Computed values

[r2SCAN+rVV10] KFeBr3 (Pnma): maximum local moment m_max = 3.52 μB, spontaneous magnetization = 0.00 T, energy of the lowest non-ferromagnetic order relative to the ferromagnetic state = -3 meV per magnetic atom; vs experimental value: ordered moment 3.7 μB (for Fe, neutron diffraction)
[GGA-PBE] Mn-Fe-Co-Sn compound Mn2Fe4Co3Sn (#160): maximum local moment m_max = 2.95 μB, spontaneous magnetization = 1.80 T, magnitude of the spin polarisation of the Fermi-level density of states = 25 %, energy of the lowest non-ferromagnetic order relative to the ferromagnetic state = 72 meV per magnetic atom
[r²SCAN] ScMnP (scandium manganese phosphide) (#189): maximum local moment m_max = 3.29 μB, spontaneous magnetization = 0.73 T, magnitude of the spin polarisation of the Fermi-level density of states = 64 %, energy of the lowest non-ferromagnetic order relative to the ferromagnetic state = 43 meV per magnetic atom
[r2SCAN+U+rVV10] ScTi3Cl8 (scandium titanium chloride) (#3): maximum local moment m_max = 1.70 μB, spontaneous magnetization = 0.00 T, energy of the lowest non-ferromagnetic order relative to the ferromagnetic state = -44 meV per magnetic atom
[r²SCAN] Lu6MnTl2 (P-62m): maximum local moment m_max = 3.70 μB, spontaneous magnetization = 0.02 T, magnitude of the spin polarisation of the Fermi-level density of states = 52 %, energy of the lowest non-ferromagnetic order relative to the ferromagnetic state = 91.8 meV per magnetic atom
[r2SCAN+U] Fe4Al3CrO12 (iron aluminum chromium oxide) (#146): maximum local moment m_max = 3.94 μB, spontaneous magnetization = 0.00 T, energy of the lowest non-ferromagnetic order relative to the ferromagnetic state = -75.7 meV per magnetic atom
[r²SCAN] hexavanadium tridecaoxide (#8): maximum local moment m_max = 1.04 μB, spontaneous magnetization = 0.21 T, magnitude of the spin polarisation of the Fermi-level density of states = 100 %, energy of the lowest non-ferromagnetic order relative to the ferromagnetic state = 9 meV per magnetic atom
[r²SCAN] Al2VO4 (aluminum vanadium oxide) (#74): maximum local moment m_max = 2.07 μB, spontaneous magnetization = 0.00 T, energy of the lowest non-ferromagnetic order relative to the ferromagnetic state = -293 meV per magnetic atom
[r2SCAN+U+rVV10] vanadyl molybdate (#85): maximum local moment m_max = 0.67 μB, spontaneous magnetization = 0.00 T, energy of the lowest non-ferromagnetic order relative to the ferromagnetic state = -8 meV per magnetic atom; vs experimental value: ordered moment 0.41 μB (for V, 2 K, neutron powder diffraction)
[GGA-PBE] Cs2NiCl4 (cesium nickel chloride) (#139): maximum local moment m_max = 1.35 μB, spontaneous magnetization = 0.00 T, energy of the lowest non-ferromagnetic order relative to the ferromagnetic state = -224 meV per magnetic atom
[r²SCAN] FeW2N5 (iron tungsten nitride) (#20): maximum local moment m_max = 3.33 μB, spontaneous magnetization = 0.00 T, energy of the lowest non-ferromagnetic order relative to the ferromagnetic state = -441 meV per magnetic atom
[GGA-PBE] Ti-Fe compound TiFe5 (#216): maximum local moment m_max = 2.91 μB, spontaneous magnetization = 1.56 T, magnitude of the spin polarisation of the Fermi-level density of states = 28 %, energy of the lowest non-ferromagnetic order relative to the ferromagnetic state = 123 meV per magnetic atom
[r²SCAN] AgBa2O3 (Immm): maximum local moment m_max = 0.13 μB, spontaneous magnetization = 0.00 T, energy of the lowest non-ferromagnetic order relative to the ferromagnetic state = -8 meV per magnetic atom
[r²SCAN] Mg2ScOsO6 (magnesium scandium osmium oxide) (#12): maximum local moment m_max = 1.38 μB, spontaneous magnetization = 0.00 T, energy of the lowest non-ferromagnetic order relative to the ferromagnetic state = -41 meV per magnetic atom
[r2SCAN+U+rVV10] K2MoBr2Cl4 (#87): maximum local moment m_max = 1.44 μB, spontaneous magnetization = 0.00 T, energy of the lowest non-ferromagnetic order relative to the ferromagnetic state = -3 meV per magnetic atom
[r2SCAN+rVV10] KMnBi (P4/nmm): maximum local moment m_max = 4.34 μB, spontaneous magnetization = 0.00 T, energy of the lowest non-ferromagnetic order relative to the ferromagnetic state = -247 meV per magnetic atom; vs experimental value: ordered moment 4.5 μB (powder, for Mn, 8.5 K, neutron diffraction)